PtTe (R3̄m, rhombohedral) by GGA-PBE (remark: doubtful: it includes the strain energy of another functional's geometry) → ΔEf -0.33 eV atom⁻¹
MgSi (P-1), (010) surface, 11.5 Å film by GGA-PBEsol → density of states within about 0.2 eV of the Fermi energy 0.257 states/eV per atom
diiron phosphide (P6̄2m, hexagonal) by optB88-vdW (remark: doubtful) → density of states within about 0.4 eV of the Fermi energy 0.966 states/eV per atom, spin polarization near the Fermi level -41.29 %
Pd4Ni2Sn2Ge (Pm) by r²SCAN → calculated density 10.07 g/cc, nearest-neighbor distance averaged over all atoms 2.479 Å, lattice parameter a 6.274 Å, length of lattice vector b 3.869 Å, cell length c 6.406 Å, β (conventional cell) 115.3 deg
NbO₄V (P2₁/c, monoclinic), neutral O-site vacancy (v_O) (next to 2 Nb and 1 V), 36-atom supercell by GGA-PBEsol → average outward displacement of the defect's nearest neighbors -0.024 Å, largest displacement magnitude among host-lattice atoms 0.128 Å
GaAl2As3 (Imm2), (100) surface, 6.0 Å film by MACE-MPA-0 (machine-learned potential) → surface energy γ 0.63 J/m2
GeSSeSn (Pm, monoclinic) by r²SCAN → calculated largest Eg near the Fermi energy 0.844 eV, calculated E_gap (HOMO-LUMO) 0.844 eV
GeSiN2O (P21), (001) surface, 4.8 Å film by DFT-LDA → electron affinity (EA) 4.33 eV
Mo₄SSe₇ (Cm, monoclinic), atomically thin sheet, 2-layer stack by r2SCAN+D3(BJ) (remark: doubtful) → electron affinity (EA) 3.96 eV
O₈SiSn₃ (R3̄, rhombohedral) by GGA-PBEsol → volume 10.3 Å3/atom
GeGa2Te4 (R3m), sheet, 1 layer by rev-vdW-DF2 (remark: doubtful) → cleaving energy 0.35 J/m2
ScIn3N4 (Pm-3m), Hg substituting for Sc, 1 in 4 by GGA-PBE (remark: doubtful: it includes the strain energy of another functional's geometry) → substitution energy E_sub 7.04 eV
CsCl-type CsI (Pm-3m) by GGA-PBE → volume 50.9 Å3/atom [experiment: volume 47.62 Å³/atom (diffraction)]
(101̄0) Mg₆S₃SeTe₂ surface (P31m, trigonal), t_film = 6.4 Å by DFT-LDA → electron affinity (EA) 3.67 eV
Sr2CaO3 (P-3m1), under -2.4% of biaxial strain in the (0001) plane ({111} on the underlying cubic axes) by revPBE → calculated largest Eg near the Fermi energy 3.445 eV, calculated E_gap (HOMO-LUMO) 3.445 eV
Mg₂O₃Zn (P3̄m1, trigonal), neutral O-site vacancy (V_O) (next to 3 Mg and 3 Zn), vs. pure elements, 24 atoms/cell by MACE-MPA-0 (machine-learned potential) → defect formation enthalpy ΔHf 5.66 eV
HfO₆Pb₂Ti (R3m, rhombohedral) by GGA-PBE → electron effective mass m* 1.38 m_0
(101̄0) 6H-zinc sulfide surface, t_film = 10.9 Å by PET-OMat-S (machine-learned potential) → surface energy γ 0.73 J/m2
VTaC2 (I41/amd) by WC → density of states within about 0.4 eV of the Fermi energy 0.501 states/eV per atom
(112̄0) Al₂CS surface (R3m, rhombohedral), t_film = 3.4 Å by DFT-LDA → density of states within about 0.2 eV of the Fermi energy 0.518 states/eV per atom
Si₃Sn (Pmn2₁, orthorhombic) by r²SCAN → calculated largest Eg near the Fermi energy 0.389 eV, calculated E_gap (HOMO-LUMO) 0.389 eV
Al₂NiRu, (110)-oriented slab, around 10 Å in thickness by r²SCAN → work function Φ 4.85 eV
AlLa₂O₆Sc (Cm, monoclinic) by SevenNet-l3i5 (machine-learned potential) → speed of sound (shear waves, polycrystal) 3.095 km s⁻¹, ΘD (elastic) 413.9 K
Li₂S₃Sb₂Se (Pm, monoclinic) by r²SCAN (remark: doubtful: the cell and its end members may not have kept one structure) → ΔH_mix relative to LiSbS₂ (P21/m) and LiSbSe₂ (P21/m) 7.850 meV/atom